Simulation summary

Compound, Symmetry, System, expt., Functional, Remark, Result
InSnSeBr, "Pmn2_1, no. 31", -, -, vdW-DF3-opt2, -, net spin moment 0.00 μB/atom
CeThN2Te, "P3m1, no. 156", -, -, HSE06 hybrid DFT, -, calculated minimum direct band gap 1.26 eV
Li2VO2N, "Imm2, no. 44", -, -, r2SCAN+rVV10, -, net spin moment 0.00 μB/atom
PrAcO2Te, "P4/nmm, no. 129", -, -, "r2SCAN, for its lowest face", 4f levels left out, surface energy 0.69 J m-2; ionization potential of the surface 3.55 eV
AgCaCl3, "Cmcm, no. 63", -, -, r2SCAN meta-GGA, -, net spin moment 0.00 μB/atom
ZnCN2, "I-42d, no. 122", -, -, "a calculation of effective masses (r2SCAN on HSE06's structure, without spin-orbit coupling)", -, mean hole effective mass mh* 2.31 m_0; electron density-of-states effective mass 0.79 m_0; electron effective mass in the lightest direction 0.77 m_0; electron effective mass in the heaviest direction 0.84 m_0; energy separation to the next conduction band at the CBM 1.06 eV; hole DOS mass 8.72 m_0
Tl3(BH4)Br2, "Imm2, no. 44", -, -, G0W0 with spin-orbit coupling, -, calculated band gap 3.98 eV
HfTiInC, "P6_3mc, no. 186", -, -, r2SCAN meta-GGA, -, r2SCAN resistivity of a square wire of width 8 nm at 300 K 18.8 uOhm cm
NaAg3Br4, "Pm-3m, no. 221", -, -, HSE06 hybrid DFT, -, calculated band gap 2.14 eV
Tl2PbHfS4, "C2/c, no. 15", -, -, r2SCAN+rVV10, -, electron density-of-states effective mass 0.32 m_0; electron effective mass in the lightest direction 0.24 m_0; electron effective mass in the heaviest direction 0.43 m_0; energy separation to the next conduction band at the CBM 0.98 eV; hole DOS mass 0.42 m_0; smallest principal effective mass of holes 0.25 m_0
Cs2AgBiCl6, "P-3m1, no. 164", -, "Cs2AgBiCl6 (Fm-3m): highest zone-centre phonon 280 cm⁻¹ (single crystal, Raman spectroscopy at 532 nm)", "PBEsol, harmonic", -, softest optical mode frequency at q = 0 in GGA-PBEsol (negative if unstable) 22 cm-1; highest Γ-point phonon frequency without LO-TO splitting (PBEsol) 249 cm-1; PBEsol frequency of the softest cell-doubling mode (negative values denote imaginary modes) -7 cm-1; maximum lattice vibrational frequency at the PBEsol level 249 cm-1
InTeCl, P21/c, -, -, r2SCAN+rVV10, -, me* 1.37 m_0
NaNi3SnS2, "R-3m, no. 166", -, -, r2SCAN meta-GGA, the magnetic order is undecided, max. atomic moment 0.38 μ_B; magnetisation μ0M 0.00 T; absolute DOS spin polarization at EF 0.0 %; magnetic energy difference ΔE = E_other − EFM (lowest-energy other order) -1.9 meV per magnetic atom
MgThTe3, "Cmcm, no. 63", -, -, r2SCAN+rVV10, -, calculated minimum direct band gap 0.91 eV
CaPd2Ga2, I4/mmm, "wavelength: 633, thickness: 10", -, DFT (PBEsol), -, lowest plasma energy ħω_p over all polarisations 4.36 eV; second-highest principal plasma energy divided by the highest 1; spectral reflectance at 633 nm 81 %; plasmonic figure of merit −ε′/ε″ at 633 nm 1.91; color coordinate L* 88; CIELAB red–green component 2
MgZrOs2, "Fm-3m, no. 225", -, -, r2SCAN+rVV10, -, formation energy per atom -0.05 eV per atom
InGa2AsP2, "C2, no. 5", -, -, r2SCAN+rVV10, -, mean effective mass m* of the heavier charge carrier 0.43 m_0
BaCuBr3, Cc, -, -, r2SCAN+rVV10, -, static relative permittivity 8.0
CaF2, "Pnma, no. 62", compare: structure, "CaF2 (Fm-3m): volume 13.59 Å³/atom (diffraction), formation enthalpy -1225.9 kJ/mol (298 K)", DFT-LDA, -, LDA equilibrium volume 11.48 A^3/atom; formation energy in the local density approximation -4.188 eV per atom
ThAsH, "P4/nmm, no. 129", -, -, DFT (PBE), -, net spin moment 0.00 μB/atom
ScAlCO, "R-3m, no. 166", -, -, r2SCAN meta-GGA, -, formation energy per atom -1.76 eV per atom
HIO3, P212121, -, "formation enthalpy -238.6 kJ/mol, or -0.4946 eV/atom (298.15 K)", HSE06+D3, -, formation energy per atom -0.42 eV per atom
K2Li7Au, "Amm2, no. 38", -, -, r2SCAN meta-GGA, -, formation energy per atom -0.11 eV per atom
LuSiB3O8, "Pna2_1, no. 33", -, -, HSE06 hybrid DFT, -, calculated minimum direct band gap 7.71 eV
CdGaSbSe, "R3m, no. 160", -, -, r2SCAN+rVV10, -, calculated band gap 0.61 eV
TaTc2P, Fm-3m, -, -, DFT (PBE), -, mass per unit volume 11.73 g/cc; E_compound − E_competing phases 288 meV/atom; cohesive energy Ec 6.62 eV per atom; density of states at the Fermi level 0.28 per eV per atom
SrHfN2, "P4/nmm, no. 129", -, -, "a calculation of effective masses (r2SCAN on HSE06's structure, without spin-orbit coupling)", or more, electron effective mass in the heaviest direction 50 m_0
Cu5Al, "P-62m, no. 189", -, -, DFT (PBEsol), -, smallest principal value of the phonon-limited resistivity tensor at 300 K 3.00 uOhm cm; ρ_max/ρ_min over crystal directions 1.29; ρph(77 K) from Ziman's resistivity formula 0.50 uOhm cm; phonon-limited temperature coefficient of resistivity α (300 K) 0.37 % per K; Drude relaxation time at 300 K 22.0 fs; plasma frequency (PBEsol) 7.93 eV
Tl4GeO4, I41/a, -, -, r2SCAN meta-GGA, -, me* 0.48 m_0
ThSnTe4, "Cmc2_1, no. 36", -, -, rev-vdW-DF2, -, formation energy per atom -0.70 eV per atom
KCu3S2, P-3m1, -, -, r2SCAN+rVV10, -, pressure coefficient of the mean refractive index 64.97 10⁻³ per GPa; largest stress-optical coefficient 57.5 per TPa; maximum acousto-optical figure of merit n⁶p²/(ρv³) for longitudinal sound waves 166.02 10⁻¹⁵ s³/kg; highest value of the Brillouin figure n⁷p²/(ρv) 2646.8 10⁻⁹ m² s/kg
Ba3Al2Ge2, "Immm, no. 71", -, -, "phonons alone in PBEsol, at 300 K", -, electron mean free path at 300 K 4.3 nm